DFT results

Within PET-OMAD-S (machine-learned potential), Mg3Ru2 (P4132) (+1% biaxial strain in the (001) plane) is found to have a mean atomic volume of 16.5 Å³/atom. Measurements on unstrained Mg3Ru2 (P4132) find a volume of 16.63 Å³/atom (diffraction).
Within PBE, trigonal LaLuO3 (P3m1) (biaxially strained by +1.5% in the (0001) plane) is found to have an elastic strain energy of 4.501 meV per atom and an average in-plane stress (σxx + σyy)/2 (tensile > 0) of 3.302 GPa.
Hf2GeSiO8 (C2/m) was studied in vdW-DF-C09, where its ΔEf equals -3.00 eV per atom.
Within PBE, β-tin Ge (I4_1/amd) is found to have a K0 of 65 GPa. Measurements on Ge (diamond, Fd-3m) find a bulk modulus of 75 GPa (300 K).
Within PBEsol, monoclinic MgCdCu4Si2Se8 (Pm) is found to have an average electron effective mass of 0.09 m₀.
B2 ScRu (Pm-3m) (ε_[110] = -1.5%, uniaxial) was studied in AM05+SOC, where its electronic DOS in a window of about ±0.2 eV centered on the Fermi energy equals 0.916 states/eV per atom and its average Fermi velocity equals 5.116 10⁵ m/s.
Within PBE, rhombohedral KH3F4 (R-3c) (ε_[1-100] = +4.5%, uniaxial) is found to have a mean transverse normal strain of -2.325 %.
Within r2SCAN, HfWN2 (P-6m2) (-1.5% uniaxial strain along [1-100]) is found to have an electronic DOS in a window of about ±0.2 eV centered on the Fermi energy of 0.319 states/eV per atom, an elastic strain energy of 2.056 meV per atom and a tension-positive uniaxial stress of -3.909 GPa.
RhCo (R-3m) was studied in LAK, where its magnetization M equals 1.53 μB per atom.
Within PBE, orthorhombic CuGaSTe (I2_12_12_1) is found to have a mean atomic volume of 23.5 Å³/atom.
Within rigid-ion Morse (force field), ZnAl2O4 spinel is found to have a mean atomic volume of 9.3 Å³/atom. Experiment gives it a volume of 9.44 Å³/atom (diffraction).
MgSnO2 (P-6m2) was studied in PBEsol, where its ΔEf equals -1.57 eV per atom.
Within PET-OMAD-S (machine-learned potential), orthorhombic Ta2NbTiSi4 (Pmm2) (remark: without LO-TO splitting) is found to have a highest phonon wavenumber at q = 0 (without LO–TO splitting) of 418 cm-1.
Nb (Im-3m) was studied in PBE, where its K0 equals 169 GPa. As measured, it has a bulk modulus of 169 GPa (bcc).
cubic SnP (ε_[001] = +4.5%, uniaxial) was studied in PBEsol, where its electronic DOS in a window of about ±0.2 eV centered on the Fermi energy equals 0.339 states/eV per atom, its average Fermi velocity equals 12.88 10⁵ m/s, its elastic strain energy equals 18.25 meV per atom and its tension-positive uniaxial stress equals 5.946 GPa.
orthorhombic Tl2Cu2SnS4 (Ibam) (biaxially strained by +2.4% in the (100) plane) was studied in PBEsol, where its elastic strain energy equals 2.405 meV per atom and its average in-plane stress (σxx + σyy)/2 (tensile > 0) equals 0.771 GPa.
Within PBEsol, rhombohedral ZnMn3O7 (R-3) (biaxially strained by +2% in the (0001) plane) is found to have a magnetization M of 0.82 μB per atom.
tetragonal SrNbO3 (P4/mbm) was studied in LDA, where its mean atomic volume equals 12.6 Å³/atom. Experimentally, SrNbO3 (Pnma) has a volume of 13.07 Å³/atom (diffraction).
hexagonal Cd3B2Pb3C2 (P-6m2) was studied in SCAN, where its electronic DOS in a window of about ±0.2 eV centered on the Fermi energy equals 0.400 states/eV per atom.
Within PBEsol, trigonal GeSi7C8 (P3m1) (ε_[0001] = +1.5%, uniaxial) is found to have an average electron effective mass of 0.35 m₀.
tetragonal Cd2SSe (P-4m2) was studied in HSEsol, where its calculated Eg equals 1.66 eV.
Within PBE, MgO (at 4.5 GPa) is found to have a mean atomic volume of 9.4 Å³/atom. Experimentally, MgO (Fm-3m) at ambient pressure has a volume of 9.34 Å³/atom (296 K, diffraction).
Within PET-OMAD-S (machine-learned potential), Re2Pb (I4/mmm) is found to have a mean atomic volume of 18.0 Å³/atom.
cubic Ba2ZrTiO6 (Fm-3m) was studied in PBE, where its ΔE (vs. P4mm phase) equals 3.51 meV per atom.
Within PBE, orthorhombic BaPb (Cmcm) (biaxially strained by -0.8% in the (001) plane) is found to have a calculated Eg of 0.00 eV.
orthorhombic Y3LiAg2Mg3 (Amm2) was studied in r2SCAN, where its mean atomic volume equals 24.2 Å³/atom.
rhombohedral Mo2Ru3 (R-3m) was studied in PBE, where its mean atomic volume equals 14.7 Å³/atom.
Within PBEsol, rhombohedral SnGeSTe (R3m) (biaxially strained by -2.4% in the (0001) plane) is found to have an out-of-plane strain normal to (0001) of 2.748 %.
trigonal Cd2ZnSeTe2 (P3m1) was studied in Stillinger-Weber (force field), where its K0 equals 49 GPa.
spinel Ge3N4 (biaxially strained by -1% in the (111) plane) was studied in PET-OMat-S (machine-learned potential), where its mean atomic volume equals 10.1 Å³/atom.
Within MACE-MPA-0 (machine-learned potential), cubic CaCu3Pt4O12 (Im-3) is found to have a ΔEf of -0.89 eV per atom.
monoclinic Ga2Al2GeO8 (C2/m) (at 3 GPa) was studied in PBEsol, where its harmonic mean of the directional hole effective masses equals 2.815 m₀.